Calculated properties

[Tersoff (force field)] SiGe in P-6m2: volume per atom = 21.3 A^3/atom
[DFT-PBE] GePtSiTi in Pmn21, uniaxially strained by +3% along [100], zero transverse strain: E(ε) − E(0) = 7.804 meV per atom, applied uniaxial stress (σ > 0 for tension) = 5.359 GPa
[DFT-PBE] CuAu-ordered Ga2SbAs in P-4m2, -0.5% biaxial strain in the (001) plane: a-axis length = 4.214 Å, c = 6.008 Å, mass per unit volume = 5.232 g/cc, mean nearest-neighbor separation = 2.559 Å, shortest As nearest-neighbour distance = 2.530 Å, maximum distance from As to its first-shell neighbors = 2.530 Å
[DFT-PBEsol] N8Si6Sr in Imm2: static relative permittivity = 14.4
[DFT (r2SCAN)] Ba3CaAs2O in P4/mmm: DOS near E_F (about ±0.2 eV) = 0.122 states/eV per atom
[DFT (r2SCAN)] orthorhombic GeNi (remark: doubtful: it includes the strain energy of another functional's geometry): heat of formation = -0.27 eV per atom
[r2SCAN+rVV10] Cl3Sc in R-3, (0001) plane strained biaxially by +3%: calculated direct band gap = 4.246 eV
[MACE-MPA-0+D3(BJ) (machine-learned potential)] Ga4SSe3 in P3m1: K_0 = 37 GPa
[PBE+D3] Cd2STe2Zn in Imm2, (001) plane strained biaxially by +2%: volume per atom = 29.7 A^3/atom
[DFT-PBEsol] ilmenite-type GeMnO3 in R-3, pressure: 5 GPa (remark: doubtful): directional harmonic mean hole mass ⟨1/m_h*⟩⁻¹ = 2.444 m_0
[DFT (r2SCAN)] C4Si3Ta in Pm, pressure: 3 GPa: DOS near E_F (about ±0.2 eV) = 0.267 states/eV per atom
[r2SCAN+rVV10] CdO2Sn in P4mm, lattice parameters set to MgSnO2 values: calculated direct band gap = 1.232 eV
[vdW-DF-cx] Li2O2Zn in P21/c: directional harmonic mean hole mass ⟨1/m_h*⟩⁻¹ = 1.097 m_0
[LAK] KO2SSb in P4mm (remark: doubtful): DOS near E_F (about ±0.2 eV) = 0.182 states/eV per atom
[DFT-PBE] As2AuCoS2 in P21, (010) plane strained biaxially by -3%: volume per atom = 16.7 A^3/atom
[PBE+D3(BJ)] PtS2 in P-3m1, -1% biaxial strain in the (0001) plane: a-axis length = 3.547 Å, c = 4.728 Å, mass per unit volume = 8.353 g/cc, mean nearest-neighbor separation = 2.388 Å, shortest S nearest-neighbour distance = 2.388 Å, maximum distance from S to its first-shell neighbors = 2.388 Å; vs experiment: unstrained PtS2 (CdI2 type, P-3m1): a = 3.537 Å, density = 7.7 g/cm³ (single crystal, slightly Pt-deficient, hydrostatic weighing)
[SevenNet-l3i5 (machine-learned potential)] NiPt2Si6 in Immm: lowest ω_opt(Γ) (< 0 if imaginary) = 73.47 cm⁻¹
[SevenNet-l3i5 (machine-learned potential)] F8Na3Pa in I4/mmm, +2.4% axial strain in the [001] direction: volume per atom = 14.2 A^3/atom; vs experiment: unstrained F8Na3Pa (I4/mmm): volume = 13.79 Å³/atom (diffraction)
[DFT-PBEsol] Cu5W in P6322: DOS near E_F (about ±0.4 eV) = 0.654 states/eV per atom
[DFT-PBEsol] stannite CdCu2SiTe4, +2.4% axial strain in the [110] direction: volume per atom = 27.7 A^3/atom
[DFT-PBE] AlIr in P3m1, (0001) plane strained biaxially by -2%: lattice strain perpendicular to the (0001) planes = 1.266 %
[PBEsol+D3(BJ)] Al2As3In2P in P1 (remark: doubtful: it includes the strain energy of another functional's geometry): heat of formation = -0.27 eV per atom
[DFT-PBE] clausthalite (PbSe): a-axis length = 6.218 Å, mass per unit volume = 7.905 g/cc, mean nearest-neighbor separation = 3.109 Å; vs experiment: a = 6.117 Å (NaCl type, 300 K), density = 8.1 g/cm³ (clausthalite, cubic, single crystal)
[optB88-vdW] SiO2 in Pccn, +2% biaxial strain in the (100) plane (remark: doubtful): directional harmonic mean hole mass ⟨1/m_h*⟩⁻¹ = 2.362 m_0
[DFT (r2SCAN)] HfO8Zr3 in P4/mmm, pressure: 1.5 GPa: average electron effective mass = 0.90 m_0
[optB88-vdW] Si3Sn5 in P-43m: volume per atom = 30.1 A^3/atom
[DFT-PBE] NbAs2 in I4/mmm, on the lattice of NbSi2: mean nearest-neighbor separation = 2.689 Å, avg. NN distance at the As site (10 neighbors) = 2.712 Å
[rev-vdW-DF2] AuInPtSn in F-43m: DOS near E_F (about ±0.2 eV) = 0.512 states/eV per atom, Fermi-surface average of v_F = 8.524 10⁵ m/s
[PET-MAD-S 1.6 (machine-learned potential)] Mg4N4Ti in P-43m: lowest ω_opt(Γ) (< 0 if imaginary) = 217.6 cm⁻¹
[LAK] La3N3O4Ti2 in I-4m2: calculated E_g = 1.58 eV
[PET-MAD-S 1.6 (machine-learned potential)] SnZnSeTe in P3m1: heat of formation = -0.38 eV per atom
[SevenNet-l3i5 (machine-learned potential)] BaHf3O9Sr2 in P-3m1: G_H = 95.23 GPa, Young's modulus (Voigt–Reuss–Hill average) = 238.8 GPa, elastic tensor component C11 = 284.5 GPa, elastic tensor component C12 = 95.01 GPa, elastic tensor component C13 = 106.2 GPa, elastic tensor component C33 = 270.0 GPa